DFT results

compound	space group	system	theory	result	experimental value
AgAlSiTe₄	I4̄	+2.4% uniaxial strain parallel to [001]	GGA-PBEsol	V/N 29.7 Å³ per atom	-
beta-WB	Cmcm	+0.8% uniaxial strain parallel to [010]	HISS+SOC	V/N 10.2 Å³ per atom	unstrained WB (I41/amd): volume 10.27 Å³/atom (diffraction)
WMo₂S₆	-	two-dimensional (2D) nanosheet, +4.5% in-plane biaxial strain	GGA-PBEsol	m_h* (harmonic average over directions) 1.861 m_e; strain energy 58.37 meV atom⁻¹; average in-plane stress σ_2D (+ tensile, − compressive) 6.691 N/m	-
Ag₅Au₂SnSb	Imm2	with the lattice vectors of In₅Au₂SnSb	DFT-LDA	N(E) within ~0.2 eV of E_F 0.393 states/eV per atom	-